DFT results

cubic CdF2, at p = 10 GPa / HSE06@PBE / calculated smallest direct gap 5.730 eV; vs lab value: CdF2 (Fm-3m) at ambient pressure: smallest direct gap 8.4 eV
trigonal LuYO3 in P3m1 / LDA (VWN) / calculated smallest direct gap 4.185 eV
trigonal Ga2AlP3 in P3m1 / GW (G0W0 from PBE) / calculated smallest direct gap 2.786 eV
tetragonal InGa2AlAs4 in I-42m / PBEsol / calculated smallest direct gap 0.470 eV